MgGeO3 (Pbca), -2.25% biaxial strain in the (001) plane / CAM-B3LYP / volume 11.0 Å³/atom; vs experimental value: unstrained MgGeO3 (C2/c): volume = 10.88 Å³/atom (293 K, diffraction)
Ti4MoPt3 (P4/mmm) / r²SCAN / energy of formation -0.77 eV/atom
TiZrHfO6 (#107) / GGA-PBEsol (remark: doubtful) / hole mass (harmonic mean over directions) 0.645 m_e
ordered AlAs0.75Sb0.25 (#121) / WC / volume 24.4 Å³/atom
hexagonal cadmium telluride, (10-10) biaxial strain, ε = +1.6% / LDA / calculated band gap 0.52 eV; vs experimental value: CdTe (P63mc): band gap = 1.47 eV (film, UV-Vis absorption)
SiC (P3m1), +1% biaxial strain in the (11-20) plane / GGA-PBEsol / strain normal to the (11-20) plane -0.310 %
Sc3Cu3SiSe8 (#81) / r²SCAN / volume 24.7 Å³/atom
sodium lanthanum titanate (NaLaTi2O6) (#123) / GGA-PBEsol / calculated band gap 1.99 eV
C40 titanium disilicide (#180), (10-10) biaxial strain, ε = -1% / MS-B86bl / calculated band gap 0.00 eV; vs experimental value: unstrained TiSi2 (face-centred orthorhombic, Fddd): band gap = 0 eV (a metal, no gap)
Al2NiIr2MnHf2 (#115) / GGA-PBEsol / density of states within about 0.2 eV of the Fermi level 0.524 states/eV per atom / shear modulus (Hill average) 84.46 GPa / Young's modulus (Hill average) 223.1 GPa / elastic constant C11 334.2 GPa / elastic constant C12 122.7 GPa / elastic constant C13 167.1 GPa
SnSrSb2O8 (#12) / HSE / mean electron mass 0.39 m_e
K2NiF4-type Rb2ZnF4 (I4/mmm) / BLYP / mean electron mass 0.50 m_e